With r2SCAN, we obtain for hexagonal GdCl₃ (ε_[0001] = -1%, uniaxial) a net magnetic moment of 1.75 μB per atom. In experiments on unstrained GdCl3 (P63/m), the saturation moment per atom is 1.75 μB.

With MACE-MPA-0+D3(BJ) (machine-learned potential), we obtain for monoclinic hafnium zirconium titanium oxide HfZrTi₂O₈ in Pm (-1% equibiaxial strain in (001)) a volume of 11.6 Å³ per atom.

With PBE+D3, we obtain for cubic Cu in Fm3̄m a volume of 11.5 Å³ per atom. Experimentally, it has a volume of 11.58 Å³/atom (diffraction).

With LDA, we obtain for cubic nickel titanium lead oxide Ni₄TiPbO₈ in F4̄3m (remark: not the ground state) a largest spin moment on one atom of 1.397 μB.

With PBEsol, we obtain for tetragonal cesium rubidium tin chloride CsRbSn₂Cl₆ in P4/mmm a hole mass (harmonic mean over directions) of 0.060 m_e.

With PBE, we obtain for orthorhombic B₄PAs₂Sb in Pmm2 a density of 5.003 g/cm³, a mean distance to the nearest neighbour of 2.045 Å, a lattice constant a of 3.434 Å, a lattice constant b of 6.890 Å, a lattice constant c of 4.852 Å and a mean distance from the B site to its 4 nearest neighbours of 2.108 Å.

Calculations on Mg2NiAgSb2 in I-4c2 with PBE yield a net magnetic moment of 0.00 μB per atom.

With PBE, we obtain for monoclinic MnFe₃ intermetallic in C2/m (remark: doubtful) a net magnetic moment of 0.79 μB per atom.

Calculations on rhombohedral BaHgF₂Cl₂ in R3̄m with BLYP yield a mean electron effective mass of 0.97 electron masses.

With optB88-vdW, we obtain for trigonal ordered MoSe₀.₂₅Te₁.₇₅ in P3m1 a hole mass (harmonic mean over directions) of 1.552 m_e.

Calculations on a two-dimensional structure of In₂SbCl with RPBE (remark: doubtful) yield a hole mass (harmonic mean over directions) of 2.437 m_e.

Calculations on a two-dimensional structure of NiOCl with PBE (remark: doubtful) yield a formation energy of -0.70 eV per atom.

Calculations on CdZn3S3Se in R3m (-1.5% uniaxial strain along [0001], other dimensions held) with PBEsol yield a static dielectric constant of 9.5.

With PBE+U, we obtain for LiFeSi₂O₆ pyroxene in C2/c a lattice constant a of 9.797 Å, a lattice constant b of 8.816 Å, a lattice constant c of 5.360 Å and a β of the conventional cell of 110.6 °. As measured, LiFeSi2O6 (C2/c) has a = 9.67, b = 8.663, c = 5.297 Å (295 K, synchrotron powder XRD, on the paper's own axes).

Calculations on hexagonal scandium gallium oxide ScGaO₃ in P6₃/mmc (ε_[0001] = +2%, uniaxial) with AM05 yield a theoretical band gap of 2.72 eV.

Calculations on InHgO in P4/mmm with LDA yield a volume of 17.8 Å³ per atom.

With LDA, we obtain for α-quartz GeO2 in P3221 a volume of 12.9 Å³ per atom. In the lab, it shows a volume of 13.53 Å³/atom (diffraction).

Calculations on hexagonal manganese telluride MnTe in P6₃/mmc (ε_[112̄0] = -2%, uniaxial) with PBEsol (remark: not the ground state; doubtful) yield a density of states within about 0.2 eV of the Fermi level of 1.016 states/eV per atom, a mean Fermi velocity of 3.323 10⁵ m/s and a spin polarisation near the Fermi level of -34.88 %.

With GLLB-SC, we obtain for PbGe2SiS5 in Cm a theoretical band gap of 1.36 eV.

Calculations on monoclinic In₅GaAsP₂Sb₃ in Pm (+5.4% shear deformation between [010] and [001]) with MACE-MPA-0+D3(BJ) (machine-learned potential) yield an energy relative to the unstrained cell of 4.842 meV/atom and a shear stress of 0.971 GPa.

Calculations on orthorhombic TaGeSi in Fdd2 with optB88-vdW yield a formation energy of -0.13 eV per atom.

Calculations on trigonal tin platinum sulfide SnPtS₄ in P3m1 (under biaxial strain of +1.6% in the (0001) plane, other dimensions fixed) with GW (G0W0@LDA) yield a theoretical smallest direct gap of 2.027 eV.

With r2SCAN, we obtain for a two-dimensional structure of molybdenum titanium selenide MoTiSe₄ a work function of 5.14 eV.

With PW91, we obtain for tetragonal strontium aluminum hafnium oxide SrAl₂HfO₆ in P4/mmm (under 15 GPa pressure) a volume of 9.6 Å³ per atom.